Task: estimate the r²SCAN result for LaRhNiSnSb (P4/nmm).
Answer: volume 20.7 Å³/atom

When unstrained CsPbCl3 (Pm-3m) is measured, the volume is 35.22 Å³/atom (diffraction).
Q: What does vdW-DF-C09 give for cubic CsPbCl3 ((001) in-plane biaxial strain of -0.5%)?
A: The volume is 35.1 Å³/atom.

Q: What does WC give for Hg2CdSeTe2 (P3m1)?
A: The volume is 32.8 Å³/atom.

Task: estimate the GGA-PBEsol result for HfTiV2N4 (Pmm2) (uniaxially strained by +1.6% along [001]).
Answer: volume 9.6 Å³/atom